crystal; symmetry; system; functional; remark; result; experimental value
Cd2InPN4; Pmn21; -; hybrid DFT (HSE06); -; enthalpy of formation -0.08 eV per atom; -
Ba2ZnF6; P-3m1; +0.75% uniaxial strain along [0001]; DFT-PBEsol; -; "strain energy Es 0.201 meV atom⁻¹; tension-positive uniaxial stress 0.601 GPa"; -
AlB3N4; Pm; -1.5% uniaxial strain along [001]; TASK; -; calculated minimum direct band gap 5.065 eV; -
Ag3Pd2La; P6/mmm; -; SevenNet-l3i5 (machine-learned potential); -; "elastic stiffness coefficient c44 32.44 GPa; Voigt-Reuss-Hill Poisson ratio ν_VRH 0.341; longitudinal wave velocity of the polycrystalline aggregate 3.924 km s⁻¹; aggregate shear-wave velocity VS 1.928 km s⁻¹; θD^el 235.4 K"; -
La2LiC3O9F; P-6m2; -; DFT (LDA); -; volume per atom 11.2 Å3/atom; -
Li2SiS3; Cmc21; external pressure of 2 GPa; DFT (r2SCAN); -; "first-shell Li bond distance (max.) 2.458 angstrom; (V − V0)/V0 -4.472 %"; -
β-gallium mononitride; -; -0.8% (001) biaxial strain; rMS-RPBEl; -; volume per atom 11.5 Å3/atom; unstrained GaN (P63mc): volume 11.52 Å³/atom (diffraction)
AlNi2Nb; P63/mmc; -; WC; -; enthalpy of formation -0.48 eV per atom; -
TaNi2Cu; Pmmm; on the lattice of TaPt2Cu; DFT-PBEsol; -; wavenumber of the lowest-lying optical phonon at the Brillouin zone centre (negative if imaginary) 65.01 cm^-1; -
AlRhTiMg; F-43m; -; hybrid DFT (HSE06); -; calculated minimum direct band gap 1.858 eV; -
cobalt phosphosulphide; Pmn21; -1% axial strain in the [100] direction; PET-OMat-S (machine-learned potential); without LO-TO splitting; highest phonon wavenumber at q = 0 (without LO–TO splitting) 449 cm^-1; -
C15b SnCu4Mg; -; +2% (001) biaxial strain; hybrid DFT (HSE06); -; calculated band gap 0.00 eV; -
6H-Ta2SrBa3O9; -; -; hybrid DFT (HSE06); -; calculated band gap 5.82 eV; -
HgZn3O4; P-4m2; -; r2SCAN0; -; calculated minimum direct band gap 1.929 eV; -
trigonal elemental selenium; P3121; -; r2SCAN+D3(BJ); doubtful: two programs disagree under rev-vdW-DF2; calculated band gap 1.11 eV; band gap 1.8 eV (hexagonal selenium, quoted experimental value)
Ga2Pd2HfLa; P-3m1; -; DFT (r2SCAN); -; bulk resistivity at room temperature 84.0 μΩ cm; -
K2CdBr2Cl2; C2/m; -1.5% biaxial strain in the (001) plane; hybrid DFT (HSE06); -; wavenumber of the lowest-lying optical phonon at the Brillouin zone centre (negative if imaginary) 48.73 cm^-1; -
CdBaOSe; P63mc; (0001) biaxial strain, ε∥ = +1.5%, ε⊥ = 0; hybrid DFT (HSE06); -; calculated minimum direct band gap 2.531 eV; -
LaRu2BGe2; P4/mmm; -; DFT-PBEsol; -; bulk resistivity at room temperature 35.7 μΩ cm; -
TiHfS4; P-3m1; +2.4% (0001) biaxial strain; DFT (LDA); -; calculated band gap 0.21 eV; -
Zr2CoIr3In2; C222; +2% biaxial strain in the (010) plane; HSEsol; -; "density of states N(E) averaged over approximately EF ± 0.2 eV 0.206 states/eV per atom; strain energy Es 11.97 meV atom⁻¹; average in-plane stress (tensile positive) 5.773 GPa"; -
InZr3; P63/mmc; -; DFT (LDA); -; volume per atom 21.1 Å3/atom; InZr3 (Pm-3m): volume 22.18 Å³/atom (diffraction)
GaAu; P21/m; -; MS0; -; "density of states N(E) averaged over approximately EF ± 0.2 eV 0.258 states/eV per atom; ⟨vF⟩ 9.485 10⁵ m/s"; -
ZnLiNaSiSe4; Pc; -; DFT-PBEsol; -; enthalpy of formation -0.78 eV per atom; -